Calculated properties

## CaZrZnGa [F-43m]
TPSS results
density of states within about 0.2 eV of the Fermi level: 0.775 states/eV per atom
mean Fermi velocity: 3.314 10⁵ m/s

## orthorhombic HfTi₂Mo [Immm, #71], at the lattice parameters of HfTi₂Cr
AM05 results
density of states within about 0.2 eV of the Fermi level: 1.112 states/eV per atom
mean Fermi velocity: 3.163 10⁵ m/s

## tetragonal KSe₈ [I4/mmm, #139]
HISS results
density of states within about 0.2 eV of the Fermi level: 0.447 states/eV per atom

## NiAs-type ScTe [P6₃/mmc, #194], ε_[112̄0] = +1.5%, uniaxial
r2SCAN+SOC results
density of states within about 0.2 eV of the Fermi level: 0.787 states/eV per atom
energy relative to the unstrained cell: 1.391 meV/atom
uniaxial stress, positive in tension: 0.898 GPa

## orthorhombic Ru₂CuAl [Pmmm, #47]
LAK results
density of states within about 0.2 eV of the Fermi level: 1.317 states/eV per atom
mean Fermi velocity: 3.352 10⁵ m/s

## tetragonal SrAgPdSi₂ [I4̄m2, #119]
r2SCAN meta-GGA results
density of states within about 0.2 eV of the Fermi level: 0.401 states/eV per atom
Drude plasma energy (mean over directions): 5.379 eV
Drude plasma energy (in the basal plane): 4.848 eV
Drude plasma energy (along c): 6.307 eV
resistivity times mean free path, ρλ (mean over directions): 12.93 10⁻¹⁶ Ω m²
resistivity times mean free path, ρλ (in the basal plane): 15.39 10⁻¹⁶ Ω m²

## cubic PtCu₂ [Fm3̄m, #225]
DFT-LDA results
density of states within about 0.2 eV of the Fermi level: 0.391 states/eV per atom
mean Fermi velocity: 3.477 10⁵ m/s

## cubic Co₃PdN [Pm3̄m, #221]
BEEF-vdW results
density of states within about 0.2 eV of the Fermi level: 1.058 states/eV per atom
spin polarisation near the Fermi level: -73.47 %
largest spin moment on one atom: 1.644 μB
experimental value: Co3PdN (Pm-3m): ordered moment = 1.2 μB (film, for Co, magnetometry)

## trigonal MoVS₃Se [P3m1, #156]
DFT-LDA results
density of states within about 0.2 eV of the Fermi level: 0.521 states/eV per atom
largest spin moment on one atom: 0.000 μB

## Ta3PtN [Pm-3m]
HSE06 hybrid DFT results
density of states within about 0.2 eV of the Fermi level: 0.546 states/eV per atom
shear modulus (Hill average): 74.88 GPa
Young's modulus (Hill average): 206.3 GPa
elastic constant C11: 366.1 GPa
elastic constant C12: 237.3 GPa
elastic constant C44: 82.82 GPa

## tetragonal SrMg₂PtZn [I4mm, #107]
r2SCAN+SOC results
density of states within about 0.2 eV of the Fermi level: 0.446 states/eV per atom

## trigonal NiWTe [P3m1, #156]
r2SCAN+rVV10 results
density of states within about 0.2 eV of the Fermi level: 0.731 states/eV per atom
mean Fermi velocity: 2.868 10⁵ m/s
shear modulus (Hill average): 43.21 GPa
Young's modulus (Hill average): 116.1 GPa
elastic constant C11: 181.5 GPa
elastic constant C12: 70.86 GPa